[GFN1-xTB (tight binding)] GeSi in Fm-3m, no. 225: VRH shear modulus G = 42.11 GPa, aggregate Young's modulus Y (VRH) = 111.9 GPa, elastic constant C11 = 189.5 GPa, elastic constant C12 = 68.41 GPa, elastic constant C44 = 32.90 GPa, VRH Poisson's ratio = 0.329
[DFT-PBEsol] Ni5Al3 in Cmmm: density ρ = 6.866 g/cm^3, mean nearest-neighbour (NN) spacing = 2.427 Å, lattice parameter along the a axis = 6.574 Å, lattice parameter b = 7.393 Å, unit-cell parameter c = 3.727 Å, average distance from the Al site to its 12 nearest neighbors = 2.539 Å [observed: density 6.7 g/cm³]
[optB88-vdW] post-perovskite calcium iridate, pressurized to 8 GPa (remark: doubtful): cell volume per atom = 11.1 Å3/atom [observed: CaIrO3 (Cmcm) at ambient pressure: volume 11.34 Å³/atom (diffraction)]
[DFT-PBEsol] GeHf2O8Sn in Immm, no. 71, pressurized to 10 GPa: cell volume per atom = 11.2 Å3/atom
[DFT (LDA)] Zr2Ti3N5 in C2/m: electronic density of states near the Fermi level (within about 0.2 eV) = 0.384 states/eV per atom
[LDA (VWN)] N4NbSi2Zr in Cmmm, no. 65: calculated bandgap energy = 0.00 eV
[DFT-PBEsol] TaSi3C2Ge2 in P3m1: density ρ = 5.806 g/cm^3, mean nearest-neighbour (NN) spacing = 2.039 Å, lattice parameter along the a axis = 3.368 Å, unit-cell parameter c = 12.65 Å, average distance from the Ta site to its 3 nearest neighbors = 2.108 Å
[DFT-HSE06] SSe2Sn6Te3 in C2, no. 5, lattice fixed to that of Pb6SSe2Te3: calculated lowest direct bandgap = 0.445 eV
[PBE+D3(BJ)] Au2WS4 (gold tungsten sulfide) in P-42m, no. 111, +3% strain along the [110] axis, no transverse cell relaxation: calculated lowest direct bandgap = 0.989 eV
[SevenNet-0 (machine-learned potential)] NbSbSe4 in Cmmm, no. 65: VRH shear modulus G = 12.82 GPa, aggregate Young's modulus Y (VRH) = 35.76 GPa
[PET-OMAD-S (machine-learned potential)] HfO8Si3 in C2, no. 5, uniaxial strain ε = +1.6% along [001]: energy relative to the unstrained structure = 0.514 meV per atom, σ (uniaxial, tension positive) = 0.573 GPa
[DFT-PBEsol] GeTiO3 in R-3, -1% biaxial strain in the (0001) plane: hole effective mass mh* harmonically averaged over directions = 0.577 m₀
[PET-OMat-S (machine-learned potential)] BaMnO3 in R3m: cell volume per atom = 13.7 Å3/atom [observed: BaMnO3 (P63/mmc): volume 13.03 Å³/atom (diffraction)]
[DFT (LDA)] Ru-Ni compound RuNi2 in Amm2, no. 38: density ρ = 10.79 g/cm^3, mean nearest-neighbour (NN) spacing = 2.475 Å, lattice parameter along the a axis = 4.024 Å, lattice parameter b = 2.556 Å, unit-cell parameter c = 13.08 Å, average distance from the Ni site to its 12 nearest neighbors = 2.509 Å
[GW (G0W0@PBE)] AlB3N4 in P-43m: calculated bandgap energy = 5.12 eV
[DFT-PBEsol] Mo2S3Se in P3m1, no. 156, +3% (0001) biaxial strain, out-of-plane dimension fixed (remark: doubtful: the gap is so narrow that the bands may be inverted): hole effective mass mh* harmonically averaged over directions = 0.683 m₀
[DFT-PBE] As2GaIn2P in Imm2, no. 44: cell volume per atom = 26.5 Å3/atom
[MACE-MPA-0 (machine-learned potential)] Zr-Cd compound Zr2Cd in I4/mmm, no. 139: cell volume per atom = 22.5 Å3/atom
[TPSS] Ti-Mo-Co compound TiMoCo4 in F-43m, no. 216: electronic density of states near the Fermi level (within about 0.2 eV) = 1.720 states/eV per atom
[DFT-PBEsol] Mn3Cd3O8 (manganese cadmium oxide) in C2/m, no. 12, +1.5% strain along the [010] axis, no transverse cell relaxation: largest atomic spin magnetic moment = 3.603 Bohr magnetons, energy relative to the unstrained structure = 0.497 meV per atom, σ (uniaxial, tension positive) = 1.062 GPa
[GW (G0W0@PBE)] wurtzite gallium(III) arsenide, +1.5% strain along the [0001] axis, no transverse cell relaxation: calculated bandgap energy = 0.97 eV [observed: unstrained GaAs (phase not stated): band gap 1.43 eV (E0 gap)]
[GFN1-xTB (tight binding)] AsB6N5 in R32, no. 155, pressurized to 1.5 GPa: average electron effective mass = 0.84 m₀
[WC] HfTa4C2N3 in R3m, at 8 GPa: calculated bandgap energy = 0.00 eV
[DFT-PBEsol] KBiHf2O6 (potassium bismuth hafnium oxide) in Amm2, no. 38: average electron effective mass = 1.07 m₀
[DFT-PBE] Ca-Zr-Pd-Bi compound CaZrPd4Bi2 in R-3m, no. 166, pressurized to 8 GPa: electronic density of states near the Fermi level (within about 0.2 eV) = 0.266 states/eV per atom
[EAM (force field)] AuNi6Al in P4/mmm: elastic constant C44 = 67.82 GPa, VRH Poisson's ratio = 0.337, polycrystalline longitudinal sound velocity = 4.371 km s⁻¹, transverse acoustic velocity vT in polycrystalline form = 2.169 km s⁻¹, elastic Debye temperature θD = 314.2 K
[DFT-PBE] Sc2InAlN4 (scandium indium aluminum nitride) in Cmmm, no. 65 (remark: doubtful): ε(0) = 50.9
[PBE0] BInNP in P3m1, no. 156: calculated lowest direct bandgap = 1.392 eV
[vdW-DF-C09] AlC3SiTa5 in R3m, no. 160: E_form = -0.63 eV per atom
[PBE+rVV10L] Al4Zr3C6 (aluminum zirconium carbide) in R-3m, no. 166 (remark: doubtful: it includes the strain energy of another functional's geometry): E_form = -0.51 eV per atom
[DFT (LDA)] rock-salt ScSb in Fm-3m, +2% uniaxial strain along [001]: density ρ = 5.728 g/cm^3, mean nearest-neighbour (NN) spacing = 2.870 Å, shortest Sb–X distance (X in the first shell) = 2.870 Å, longest Sb–neighbour distance in the first coordination sphere = 2.934 Å, mean lateral strain ε_lat = -0.233 %
[PET-OMat-S (machine-learned potential)] Nb-V-Mn compound Nb3V3Mn2 in R3m, no. 160: cell volume per atom = 14.5 Å3/atom